Computed values

formula, space group, theory, atomic volume [Å³/atom], experiment
ZrBr3Cl, P1, PBE+D3(BJ), 31.1, -
rhombohedral K2Sn2O3, R-3m, MACE-MPA-0 (machine-learned potential), 23.0, volume 21.28 Å³/atom (diffraction)